DFT (PBEsol) run on Ti2MoSn (space group No. 40) (remark: doubtful) finished: electrical resistivity at 300 K = 171.9 μΩ-cm
DFT (r2SCAN) run on 211 MAX phase vanadium aluminum carbide, (10-10) in-plane biaxial strain of -1% finished: electrical resistivity at 300 K = 17.6 μΩ-cm; vs lab value: unstrained V2AlC (P63/mmc): resistivity 25 μΩ cm (300 K)
DFT (r2SCAN) run on TiVGe (space group No. 46) finished: electrical resistivity at 300 K = 49.8 μΩ-cm
DFT (PBEsol) run on InAl2 (space group I4/mmm) finished: electrical resistivity at 300 K = 6.8 μΩ-cm
DFT (PBEsol) run on RuAu3 (space group No. 221), at the lattice parameters of RuPt3 finished: electrical resistivity at 300 K = 18.4 μΩ-cm
DFT (PBEsol) run on ZrV2B2 (space group No. 139) finished: electrical resistivity at 300 K = 12.5 μΩ-cm
DFT (PBEsol) run on Ta3Mo5 (space group No. 123) finished: electrical resistivity at 300 K = 4.7 μΩ-cm
DFT (r2SCAN) run on HfCuGa2 (space group P4/mmm), on the lattice of TaCuGa2 finished: electrical resistivity at 300 K = 11.0 μΩ-cm
DFT (PBEsol) run on iridium monoboride (space group No. 129) finished: electrical resistivity at 300 K = 14.8 μΩ-cm
DFT (PBEsol) run on Co2NiSi6 (space group P-3m1) finished: electrical resistivity at 300 K = 8.2 μΩ-cm
DFT (PBEsol) run on MgHf3C (space group Pm-3m) finished: electrical resistivity at 300 K = 28.6 μΩ-cm
DFT (PBEsol) run on ZrTaNb2N4 (space group No. 25) finished: electrical resistivity at 300 K = 24.8 μΩ-cm
DFT (r2SCAN) run on WMo (space group R3) finished: electrical resistivity at 300 K = 16.6 μΩ-cm
DFT (r2SCAN) run on Ti2PdN (space group P63/mmc) finished: electrical resistivity at 300 K = 35.2 μΩ-cm
DFT (PBEsol) run on Zr2CdC (space group No. 194) finished: electrical resistivity at 300 K = 39.0 μΩ-cm
DFT (r2SCAN) run on YPtZnAl2 (space group No. 107) finished: electrical resistivity at 300 K = 18.4 μΩ-cm